formula  symmetry  system  measured  method  remark  result
Cu₃Pt  Pmmm, No. 47  -  -  WC  -  density of states within about 0.2 eV of the Fermi level 0.357 states/eV per atom; mean Fermi velocity 6.672 10⁵ m/s
In2NSb  R3m  -  -  DFT (PBEsol)  -  density of states within about 0.2 eV of the Fermi level 0.378 states/eV per atom; Drude plasma energy (mean over directions) 4.013 eV; Drude plasma energy (in the basal plane) 4.431 eV; Drude plasma energy (along c) 3.011 eV; resistivity times mean free path, ρλ (mean over directions) 20.08 10⁻¹⁶ Ω m²; resistivity times mean free path, ρλ (in the basal plane) 17.26 10⁻¹⁶ Ω m²
Ni₃Nb  I4/mmm, No. 139  fixed NbGa₃ cell  -  DFT (PBEsol)  -  density of states within about 0.2 eV of the Fermi level 0.652 states/eV per atom; mean Fermi velocity 3.104 10⁵ m/s; largest spin moment on one atom 0.000 μB
CsCl-type AgLi  -  -  -  DFT (PBE)  -  density of states within about 0.2 eV of the Fermi level 0.291 states/eV per atom; shear modulus (Hill average) 14.23 GPa; Young's modulus (Hill average) 38.34 GPa; elastic constant C11 47.62 GPa; elastic constant C12 39.03 GPa; elastic constant C44 29.84 GPa
PtNiSi4  R-3m  -  -  DFT (PBEsol)  -  density of states within about 0.2 eV of the Fermi level 0.325 states/eV per atom
AgLa  Pm-3m, No. 221  -  -  DFT (PBE)  -  density of states within about 0.2 eV of the Fermi level 1.094 states/eV per atom; mean Fermi velocity 4.430 10⁵ m/s
GaTi₂C MAX phase  P6₃/mmc, No. 194  -  -  DFT (PBE)  -  density of states within about 0.2 eV of the Fermi level 0.328 states/eV per atom
rock-salt ZrC  Fm-3m  at 1.5 GPa  ZrC (Fm-3m) at ambient pressure: Young's modulus = 400 GPa (298 K), C12 = 100 GPa (roughly, at room temperature, from phonon dispersion curves); ZrC (cubic, Fm-3m) at ambient pressure: shear modulus = 170 GPa (polycrystal, 293 K), C11 = 472 GPa (single crystal, 298 K)  DFT (PBEsol)  -  density of states within about 0.2 eV of the Fermi level 0.153 states/eV per atom; mean Fermi velocity 5.636 10⁵ m/s; shear modulus (Hill average) 174.0 GPa; Young's modulus (Hill average) 421.4 GPa; elastic constant C11 512.8 GPa; elastic constant C12 107.7 GPa
Au₂Na  P6/mmm, No. 191  -  -  DFT (PBE)  -  density of states within about 0.2 eV of the Fermi level 0.238 states/eV per atom; mean Fermi velocity 12.80 10⁵ m/s
AuCu3-type In₃Y  Pm-3m, No. 221  -  -  DFT (r2SCAN)  -  density of states within about 0.2 eV of the Fermi level 0.420 states/eV per atom; mean Fermi velocity 7.552 10⁵ m/s
RuAl  P6₃/mmc, No. 194  fixed AlCu cell  -  DFT (PBE)  -  density of states within about 0.2 eV of the Fermi level 0.788 states/eV per atom; mean Fermi velocity 4.318 10⁵ m/s
Ti₂CN  P4/mmm, No. 123  fixed Zr₂CN cell  -  LDA (VWN)  -  density of states within about 0.2 eV of the Fermi level 0.432 states/eV per atom; mean Fermi velocity 4.718 10⁵ m/s
TiGe₃  I4/mmm, No. 139  fixed TiGa₃ cell  -  DFT (PBE)  -  density of states within about 0.2 eV of the Fermi level 0.563 states/eV per atom; mean Fermi velocity 4.619 10⁵ m/s
hexagonal TiB₂  -  -  -  DFT (r2SCAN)  -  density of states within about 0.2 eV of the Fermi level 0.121 states/eV per atom
HfWC₂  P-6m2, No. 187  -  -  WC  -  density of states within about 0.2 eV of the Fermi level 0.310 states/eV per atom; mean Fermi velocity 7.139 10⁵ m/s
bcc Rb  -  at a pressure of 8 GPa  -  AM05  -  density of states within about 0.2 eV of the Fermi level 0.993 states/eV per atom; mean Fermi velocity 5.198 10⁵ m/s
L12 Ni3Ge  Pm-3m  +1.6% uniaxial strain along [111]  -  DFT (PBE)  doubtful  density of states within about 0.2 eV of the Fermi level 0.502 states/eV per atom
InCu₂Au  P-3m1, No. 164  -  -  DFT (PBEsol)  doubtful  density of states within about 0.2 eV of the Fermi level 0.377 states/eV per atom; mean Fermi velocity 7.298 10⁵ m/s
ordered Hf₀.₅Ti₀.₅B  P4/mmm, No. 123  -  -  DFT (LDA)  -  density of states within about 0.2 eV of the Fermi level 0.565 states/eV per atom; mean Fermi velocity 6.172 10⁵ m/s
HfTiCN  P4/mmm, No. 123  -  -  PW91  -  density of states within about 0.2 eV of the Fermi level 0.281 states/eV per atom; mean Fermi velocity 6.867 10⁵ m/s
NaCl-type HfC  -  at a pressure of 8 GPa  -  DFT (r2SCAN)  -  density of states within about 0.2 eV of the Fermi level 0.121 states/eV per atom; Drude plasma energy (mean over directions) 3.683 eV; resistivity times mean free path, ρλ (mean over directions) 27.64 10⁻¹⁶ Ω m²
TiMoAl2  I4/mmm  -  -  DFT (PBE)  -  density of states within about 0.2 eV of the Fermi level 0.609 states/eV per atom; mean Fermi velocity 4.468 10⁵ m/s
LiAg2Ge  Fm-3m  -  -  DFT (PBEsol)  -  density of states within about 0.2 eV of the Fermi level 0.243 states/eV per atom; mean Fermi velocity 10.38 10⁵ m/s; shear modulus (Hill average) 27.15 GPa; Young's modulus (Hill average) 73.25 GPa; elastic constant C11 92.19 GPa; elastic constant C12 74.99 GPa
TiRu₂Nb  Fm-3m, No. 225  -  -  DFT (PBEsol)  doubtful  density of states within about 0.2 eV of the Fermi level 0.956 states/eV per atom